Within r²SCAN, BaLi2 (space group P6/mmm) is found to have a density of 2.183 g/cm³, a mean distance to the nearest neighbour of 3.378 Å, a lattice constant a of 5.433 Å and a mean distance from the Li site to its 3 nearest neighbours of 3.137 Å.
Within PBE+D3(BJ), MoVS4 (space group P-3m1, No. 164) is found to have a net moment of 0.1 μB/atom.
Within LDA, PbGe4Se3Te2 (space group R3m, No. 160) (under biaxial strain of +2.4% in the (0001) plane) is found to have a volume of 25 Å³/atom.
ordered Sn0.5Ge0.5O2 (space group Cmmm, No. 65) (under biaxial strain of -2% in the (001) plane) was studied in PBE0@PBE, where its calculated band gap equals 3.7 eV.
cubic CsGeCl3 (space group Pm-3m) was studied in RPBE, where its mean electron mass equals 0.24 m_e.
Within PBE+D3(BJ), Be2BiI (space group P3m1, No. 156) is found to have a lowest optical phonon at the zone centre (negative if imaginary) of 34.67 cm⁻¹.
PbSO4 (space group Pmn21, No. 31) (at the lattice parameters of CdSO4) was studied in GGA-PBE, where its mean electron mass equals 0.62 m_e.
Within GGA-PBEsol, perovskite LuCrO3 (remark: not the ground state) is found to have a longest distance from Lu to its first shell of neighbours of 2.624 Å.
A two-dimensional crystal of W2MoS6 (biaxially strained in plane by +0.5%) was studied in GGA-PBEsol, where its mean electron mass equals 0.37 m_e.
Within r²SCAN, ordered W0.5Mo0.5O3 (space group P4cc, No. 103) (under biaxial strain of -0.75% in the (001) plane) is found to have a strain normal to the (001) plane of 0.358 %.
cubic SrTiO3 (space group Pm-3m) was studied in LDA, where its bulk modulus equals 201 GPa. Experiment gives it a bulk modulus of 176 GPa (tausonite, powder, isothermal, static compression).
wurtzite BeTe (space group P63mc) (-1.5% biaxial strain in the (0001) plane) was studied in HSEsol, where its calculated band gap equals 2.8 eV. Measurements on unstrained BeTe (zinc blende, F-43m) find a band gap of 2.8 eV (300 K, indirect, optical reflection).
Within GGA-PBE, AlB3N2As2 (space group P3m1, No. 156) (remark: doubtful: it includes the strain energy of another functional's geometry) is found to have an energy of formation of -0.2 eV/atom.
Cu2SnO4 (space group Fd-3m) was studied in SevenNet-l3i5 (machine-learned potential), where its energy of formation equals -0.8 eV/atom.
Within PET-OMAD-S+D3(BJ) (machine-learned potential), O1-NiO2 (under biaxial strain of +0.75% in the (0001) plane) is found to have a lowest optical phonon at the zone centre (negative if imaginary) of 475.2 cm⁻¹.
A sheet of BiSb5Se9 was studied in GGA-PBEsol, where its electron affinity equals 5.0 eV.
Within PBE+D3(BJ), LiAsI4 (space group C2/m) is found to have a volume of 32 Å³/atom.
V2TaNbO8 (space group C222, No. 21) (under biaxial strain of -3% in the (001) plane) was studied in GGA-PBE, where its longest distance from O to its first shell of neighbours equals 2.048 Å and its strain normal to the (001) plane equals 3.220 %.
Pb3SSeTe (space group I4mm, No. 107) was studied in GGA-PBEsol, where its density equals 8.116 g/cm³, its mean distance to the nearest neighbour equals 2.937 Å, its lattice constant a equals 4.358 Å, its lattice constant c equals 18.53 Å and its mean distance from the Pb site to its first shell of neighbours equals 3.066 Å.
ordered CdS0.5Se0.5 (space group P4/nmm, No. 129) was studied in vdW-DF, where its energy of formation equals -0.6 eV/atom.
A sheet of GaSe was studied in GGA-PBEsol, where its calculated band gap equals 1.9 eV.
fluorite ZrO2 was studied in GGA-PBE, where its mean electron mass equals 0.82 m_e.
ordered Cd0.5Zn0.5S (space group P-4m2, No. 115) (+1% axial strain in the [110] direction) was studied in LDA, where its static permittivity equals 9.
Mg2ZnSTe2 (space group P3m1, No. 156) was studied in GGA-PBE, where its mean electron mass equals 0.16 m_e.
PbZrN2 (space group P3m1) (at 4.5 GPa) was studied in PBE+D3(BJ), where its lattice constant a equals 3.474 Å, its lattice constant c equals 6.892 Å, its density equals 7.525 g/cm³, its mean distance to the nearest neighbour equals 2.112 Å, its shortest distance from Zr to its first shell of neighbours equals 2.024 Å and its longest distance from Zr to its first shell of neighbours equals 2.072 Å.
NaCl-type SrSe (under biaxial strain of +1% in the (001) plane) was studied in GGA-PBEsol, where its static permittivity equals 12. When unstrained SrSe (Fm-3m) is measured, the static permittivity is 8.5.
Within GGA-PBE, ZrAs (space group Fm-3m, No. 225) is found to have a bulk modulus of 119 GPa.
CoAuC2 (space group Amm2, No. 38) was studied in LDA, where its net moment equals 0.4 μB/atom.
Sc2In (space group P63/mmc, No. 194) was studied in GGA-PBEsol, where its volume equals 22 Å³/atom.
Within GGA-PBEsol, KLuIrO4 (space group I4mm, No. 107) is found to have an energy of formation of -1.8 eV/atom.
Ti4GeSi7 (space group C2) (-3.6% uniaxial strain along [010]) was studied in r²SCAN, where its density of states within about 0.4 eV of the Fermi level equals 0.326 states/eV per atom.
nickelskutterudite (NiAs3) was studied in GGA-PBE, where its lowest optical phonon at the zone centre (negative if imaginary) equals 92.17 cm⁻¹.